Calculations on the KInTe2 (100) surface (space group I4/mcm, tetragonal) with HSE06, as a correction to r2SCAN+rVV10 (remark: about 2.2 eV less on a face of like energy) yield an ionization energy of the lowest-energy surface (HSE06) of 5.74 eV and an EA (HSE06) of 4.02 eV.

With the study of adsorption in HSE06+D4 (starting from r2SCAN+rVV10's structures), we obtain for the (111) surface of antifluorite Rb2S (space group Fm-3m) (remark: at this coverage) a hydrogen adsorption energy E_ads at the HSE06-D4 level of 0.84 eV.

With r2SCAN+U, we obtain for Li4Ni3Sn3Sb2O16 (space group Cm, monoclinic) a crystallographic density Dx of 5.72 g cm⁻³ and a signed distance to the hull of all other phases (positive above) of 31 meV/atom.

With a learned potential (on structures that it relaxed and DFT didn't), we obtain for AlVO3 (space group R-3, rhombohedral) (ion: H, by: interstitial, directions: 3) an energy barrier for interstitial hydrogen migration in three dimensions from a machine-learned interatomic potential of 0.748 eV.

With r2SCAN+rVV10, we obtain for Sb2Te3 (space group C2/m) a modulus of rigidity (G) of 10 GPa and a Young's modulus E of 27 GPa. Measurements on Sb2Te3 (R-3m) find a shear modulus of 18 GPa (polycrystal, 300 K, resonant ultrasound) and a Young's modulus of 45 GPa (polycrystal, 300 K, resonant ultrasound).

With r2SCAN+rVV10, we obtain for the MgHfO3 (0001) surface (space group R-3, rhombohedral) (against: TiO2) (remark: about 1.5 eV more on a face of like energy) an ionisation potential from a semi-local functional of 5.99 eV and an electron affinity (semilocal DFT) of 0.41 eV.

With r2SCAN, we obtain for Hf3GeN2 (space group P6_3/mmc, hexagonal) a formation energy per atom of -1.44 eV atom⁻¹.

With r2SCAN+rVV10, we obtain for Li2ZnGeO4 (space group Pc) a total magnetic moment per atom of 0.00 μ_B/atom.